Computed values

Cd₂Hg₃MgS₆ [Cm]; DFT (r2SCAN); computed largest eigenvalue gap in the neighborhood of the Fermi level 0.760 eV; computed gap between the highest occupied and lowest unoccupied levels 0.760 eV
Bi₂GeSb₂Te₇ [P3m1], neutral bismuth vacancy (VBi) (site 1 of 2), supercell size: 48 atoms; hybrid DFT (HSE06) (remark: doubtful: the moment doesn't fit the electron count, so bands are partly filled on this k-mesh); computed largest eigenvalue gap in the neighborhood of the Fermi level 0.482 eV; computed gap between the highest occupied and lowest unoccupied levels 0.000 eV; total spin moment ms of the cell 0.503 μB; largest atomic spin magnetic moment 0.034 μB
CuF₆Sn [P-1], indium substitutional on tin (InSn), site fraction 1/4; DFT (PBEsol); computed largest eigenvalue gap in the neighborhood of the Fermi level 1.964 eV; computed gap between the highest occupied and lowest unoccupied levels 0.000 eV
MoSTe, neutral sulfur vacancy (VS) in a sheet, +1% in-plane biaxial strain, 36-atom supercell; hybrid DFT (HSE06); computed largest eigenvalue gap in the neighborhood of the Fermi level 0.899 eV; computed gap between the highest occupied and lowest unoccupied levels 0.899 eV
BiSbSe₃, zinc substitutional on bismuth (ZnBi) in a sheet, site fraction 1/7; DFT (PBEsol); computed largest eigenvalue gap in the neighborhood of the Fermi level 0.657 eV; computed gap between the highest occupied and lowest unoccupied levels 0.000 eV
N₂SiZn [R3m], neutral zinc vacancy (VZn), supercell size: 28 atoms; HSEsol (remark: doubtful); computed largest eigenvalue gap in the neighborhood of the Fermi level 1.127 eV
NiN2O6 [Pa-3]; LAK; computed largest eigenvalue gap in the neighborhood of the Fermi level 3.236 eV; computed gap between the highest occupied and lowest unoccupied levels 3.236 eV
AlAs₂Ga [I-4m2]; r2SCAN+D3(BJ); computed largest eigenvalue gap in the neighborhood of the Fermi level 1.088 eV; computed gap between the highest occupied and lowest unoccupied levels 1.088 eV
CMg₃Te [Pm-3m]; DFT (PBEsol); computed largest eigenvalue gap in the neighborhood of the Fermi level 0.725 eV; computed gap between the highest occupied and lowest unoccupied levels 0.725 eV
Mo₂SSe₇W₂ [Cm], iodine substitutional on selenium (ISe) (site 7 of 7), site fraction 1/14; r2SCAN+rVV10; computed largest eigenvalue gap in the neighborhood of the Fermi level 0.632 eV; computed gap between the highest occupied and lowest unoccupied levels 0.000 eV
I₂Li₄PbSe₂ [P4/mmm]; PBE+D3; computed largest eigenvalue gap in the neighborhood of the Fermi level 0.883 eV; computed gap between the highest occupied and lowest unoccupied levels 0.883 eV
Ga3AlAsP2Sb [Aem2]; PBEsol+D3(BJ); computed largest eigenvalue gap in the neighborhood of the Fermi level 0.433 eV; computed gap between the highest occupied and lowest unoccupied levels 0.433 eV
half-Heusler NiSbSc [F-43m]; DFT (PBE); computed largest eigenvalue gap in the neighborhood of the Fermi level 0.297 eV; computed gap between the highest occupied and lowest unoccupied levels 0.297 eV; vs measured: band gap 0.38 eV (Arrhenius fit of resistivity)
S₂W, neutral sulfur antisite on the tungsten site (SW) in a sheet, supercell size: 36 atoms; HSEsol; computed largest eigenvalue gap in the neighborhood of the Fermi level 0.900 eV; computed gap between the highest occupied and lowest unoccupied levels 0.900 eV
zinc-blende SiGe [F-43m], neutral Ge interstitial, 32-atom cell; GFN1-xTB (tight binding); computed largest eigenvalue gap in the neighborhood of the Fermi level 0.443 eV; computed gap between the highest occupied and lowest unoccupied levels 0.443 eV; vs measured: Si0.5Ge0.5 (alloy, amorphous): optical gap 1.45 eV (film, hydrogenated a-Si,Ge:H, about 50 at.% Ge, glow discharge, Tauc plot)
B1 OZn, neutral zinc vacancy (VZn), supercell size: 32 atoms; PW91; computed largest eigenvalue gap in the neighborhood of the Fermi level 0.958 eV; computed gap between the highest occupied and lowest unoccupied levels 0.000 eV; vs measured: undoped OZn (P63mc): band gap 3.37 eV (powder, 10 K, photoluminescence)
HfO₄Zr [Pc]; DFT (PBEsol); computed largest eigenvalue gap in the neighborhood of the Fermi level 3.900 eV; computed gap between the highest occupied and lowest unoccupied levels 3.900 eV
α-N₄Si₃ [P31c], carbon substitutional on nitrogen (CN) (site 4 of 4), site fraction 1/16; DFT (PBEsol); computed largest eigenvalue gap in the neighborhood of the Fermi level 3.182 eV; computed gap between the highest occupied and lowest unoccupied levels 0.977 eV; vs measured: undoped N4Si3 (P31c): optical gap 5.6 eV (powder, diffuse reflectance edge)
Mg2Cd3ZnTe6 [C222], Sb substituting for Te (next to 2 Cd, 1 Mg and 1 Zn), 8.33% Sb; hybrid DFT (HSE06); computed largest eigenvalue gap in the neighborhood of the Fermi level 1.185 eV; computed gap between the highest occupied and lowest unoccupied levels 0.144 eV; largest atomic spin magnetic moment 0.258 μB
Ga2Al2GeO8 [C2/m], neutral Ga-on-Al antisite, 26-atom cell; PBE0@PBE; computed largest eigenvalue gap in the neighborhood of the Fermi level 5.579 eV; computed gap between the highest occupied and lowest unoccupied levels 5.579 eV
AlPS4 [P-42c], Zn substituting for Al, 1 in 4; r2SCANh (remark: doubtful: the moment doesn't fit the electron count, so bands are partly filled on this k-mesh); computed largest eigenvalue gap in the neighborhood of the Fermi level 2.973 eV; computed gap between the highest occupied and lowest unoccupied levels 0.000 eV; total spin moment ms of the cell 0.748 μB; largest atomic spin magnetic moment 0.070 μB
Cd₂MgTe₄Zn [I-4], bismuth substitutional on tellurium (BiTe), with 25% bismuth; DFT (PBEsol); computed largest eigenvalue gap in the neighborhood of the Fermi level 0.516 eV; computed gap between the highest occupied and lowest unoccupied levels 0.000 eV
Al5PAs3Sb [P1], neutral Al vacancy (next to 1 As, 1 P and 2 Sb), 30-atom cell; r2SCAN+D4; computed largest eigenvalue gap in the neighborhood of the Fermi level 0.346 eV; computed gap between the highest occupied and lowest unoccupied levels 0.000 eV
As₂In₃P [P3m1], silicon substitutional on phosphorus (SiP), site fraction 1/4; hybrid DFT (HSE06); computed largest eigenvalue gap in the neighborhood of the Fermi level 0.647 eV; computed gap between the highest occupied and lowest unoccupied levels 0.000 eV; vs measured: undoped As2In3P (alloy, F-43m): band gap 0.7 eV (0 K, transmission edge and photoluminescence)